Computed values

PBEsol run on TaRu3B (Pm-3m), neutral Ta vacancy defect, periodic cell with 35 atoms finished: density of states within about 0.4 eV of the Fermi level = 0.554 states/eV per atom
HSE06+D3(BJ) run on ordered NiTe0.5Se1.5 (R-3m) finished: density of states within about 0.4 eV of the Fermi level = 0.349 states/eV per atom
HSE06 run on Mn2Ni5Si (Pbam), Mo-for-Mn substitution, 1 in every 8 substituted finished: density of states within about 0.4 eV of the Fermi level = 0.232 states/eV per atom, spin polarisation near the Fermi level = 16.12 %, net spin moment of the cell = 42.16 μB, largest spin moment on one atom = 4.018 μB
PBEsol run on Ca2Ir2In, (100)-cut slab, thickness: approx. 10 Å, indexing: ordered cell, substitution: Sr for outermost Ca finished: work function = 2.61 eV
PBEsol run on ordered Mg0.2Hg0.8Se (I-4m2) finished: shear modulus (Hill average) = 14.09 GPa, Young's modulus (Hill average) = 38.65 GPa, elastic constant C11 = 75.65 GPa, elastic constant C12 = 32.55 GPa, elastic constant C13 = 44.81 GPa, elastic constant C33 = 57.51 GPa
PBEsol run on TbHg (Pm-3m) finished: volume = 25.1 Å³/atom; vs observed: volume = 25.12 Å³/atom (diffraction)
vdW-DF run on RbAg3Se2 (P-3m1) (remark: doubtful: it relaxed to a cell whose proportions differ from the given one's by over 8%) finished: elastic constant C33 = 17.05 GPa, elastic constant C44 = 14.79 GPa, Poisson's ratio (Hill average) = 0.269, longitudinal speed of sound in a polycrystal = 2.422 km/s, transverse speed of sound in a polycrystal = 1.362 km/s, elastic Debye temperature = 142.5 K
r2SCAN run on NiCu (C2/m), (001) surface, 4.2 Å thick finished: net moment = 0.28 μB/atom
HSE06 run on PbGe2Br6 (C2/m) finished: calculated band gap = 2.99 eV
MS-PBEl run on YTi2Ru3 (P4/mmm), (110) surface, 8.8 Å thick (remark: doubtful: it includes the strain energy of another functional's geometry) finished: surface energy = 2.13 J/m2
LDA run on MgLaPd4In2 (R-3m), (11-20) surface, 6.8 Å thick (remark: doubtful: it includes the strain energy of another functional's geometry) finished: surface energy = 1.28 J/m2
HISS run on CsKCdPb (Ama2), In-for-Pb substitution, 1 in every 8 substituted (remark: doubtful) finished: calculated widest gap near the Fermi level = 0.449 eV, calculated gap between filled and empty levels = 0.449 eV
HSE06 run on CdHg2SeO6 (P-1), (001) surface, 13.9 Å film finished: calculated smallest direct gap = 2.934 eV
PBEsol run on Sc4FeBi (C2/c), (001) surface, 10.3 Å thick finished: work function = 3.27 eV
PBEsol run on In3PSb2 (Cm), (010) surface, 13.4 Å film finished: electron affinity = 4.07 eV
r2SCAN+SOC run on Sc5Pd2Au (I4/mcm) finished: density of states within about 0.4 eV of the Fermi level = 1.026 states/eV per atom
PBEsol run on SnGe6 (P-1), neutral Ge-on-Sn antisite, 28-atom cell, Ge-rich finished: defect formation energy = 0.08 eV
HSE06 run on Mg5Ni (P4/mmm), (110) surface, 8.8 Å thick finished: density of states within about 0.2 eV of the Fermi level = 0.431 states/eV per atom
HSE06 run on BaZrO3 (Imma), Pb-for-Ba substitution, 1 in every 8 substituted (remark: doubtful) finished: substitution energy = 4.57 eV
HSEsol run on X1-Lu2SiO5 finished: calculated widest gap near the Fermi level = 6.146 eV, calculated gap between filled and empty levels = 6.146 eV; vs observed: Lu2SiO5 (C2/c): optical gap = 6.6 eV (8 K)
HSE06 run on Ti4CoCu3 (I4mm), (100) surface, 4.3 Å film finished: work function = 4.00 eV
AM05 run on ordered Hf0.2Ti0.8N (I4/mmm), (110) surface, 6.4 Å thick (remark: doubtful: it includes the strain energy of another functional's geometry) finished: surface energy = 1.51 J/m2
optB88-vdW run on ordered Hg0.6Zn0.4Te (C2), (100) surface, 5.0 Å thick finished: electron affinity = 3.39 eV
rMS-RPBEl run on ScNb2Si2 (P4/mbm), neutral Nb-on-Sc antisite, 30-atom cell (remark: doubtful) finished: density of states within about 0.4 eV of the Fermi level = 0.415 states/eV per atom
HISS run on Co2PtNi2, (001)-cut slab, thickness ≈ 8 Å, indexed as {110} in the underlying tetragonal cell (remark: doubtful: the run may have ended in a false, metastable or unconverged electronic or spin state) finished: work function = 4.17 eV
LDA run on CsCuCdSeS (C2/m) finished: energy of formation = -0.71 eV/atom
SevenNet-l3i5 (machine-learned potential) run on V3CrPt12 (Im-3m) finished: shear modulus (Hill average) = 79.58 GPa, Young's modulus (Hill average) = 213.3 GPa, highest zone-centre vibration of the computed cell = 199.2 cm⁻¹, energy of mixing from VPt3 and CrPt3 in the Pm-3m structure = -6.305 meV/atom, Poisson's ratio (Hill average) = 0.340, longitudinal speed of sound in a polycrystal = 4.333 km/s
r2SCAN run on Fe5Co2Pd2Ni (P4/mmm), Mn-for-Fe substitution (next to 4 Co, 4 Fe and 4 Pd), x_Mn = 20% finished: density of states within about 0.4 eV of the Fermi level = 0.577 states/eV per atom, spin polarisation near the Fermi level = -54.10 %, largest spin moment on one atom = 3.746 μB
optPBE-vdW run on Ca2Zn3In (Cm), (010) surface, 6.8 Å thick finished: density of states within about 0.2 eV of the Fermi level = 0.595 states/eV per atom
PBEsol run on SrGaAlS4 (P4/nbm) finished: energy of formation = -1.34 eV/atom
HSE06 run on BaPtAl2 (R3m), (11-20) surface, 4.4 Å thick finished: calculated band gap = 0.00 eV
HSE06 run on Mg4Pt2GaGe, (11-20) film, about 11 Å thick (on the ordered crystal's own axes), with Ag for the outermost Mg (remark: doubtful) finished: density of states within about 0.2 eV of the Fermi level = 0.398 states/eV per atom